Compound, Symmetry, System, Functional, Remark, Volume [Å³ per atom], observed
α-quartz SiO2, P3221, at 1.5 GPa, BKS (force field), -, 12.3, SiO2 (P3121) at ambient pressure: volume = 12.58 Å³/atom (diffraction)
MoRu3Al2, P4/mmm, -, PET-OMAD-S (machine-learned potential), -, 13.6, -
scandium gallium oxide ScGaO3, P63/mmc, -, r²SCAN, -, 11.0, -
Cu4AgAl5, P4/mmm, -, r²SCAN+rVV10, -, 13.6, -
silver thallium bismuth oxide Ag3Tl2BiO6, C2/m, +1.6% biaxial strain in the (100) plane, GGA-PBEsol, -, 16.9, -
cadmium zinc sulfide Cd3ZnS4, R3m, -, Stillinger-Weber (force field), -, 23.4, -
Sn3ZrS7Te, P3m1, -, BEEF-vdW, doubtful: it relaxed to a cell whose proportions differ from the given one's by over 8%, 26.4, -
Sc2RhNi intermetallic, P4/mmm, -, vdW-DF-cx, -, 15.8, -
AgZn4Al2 intermetallic, C2/m, -, PET-OMAD-S (machine-learned potential), -, 15.7, -
HgCd3Se2Te2, Cmm2, -, PET-OMat-S (machine-learned potential), -, 33.2, -
calcium zirconium selenide Ca6ZrSe8, Fm-3m, -, HSE, -, 27.4, -
B8 MgTe, -, -1.5% biaxial strain in the (11-20) plane, AM05, -, 25.5, unstrained MgTe (P63mc): volume = 33.00 Å³/atom (diffraction)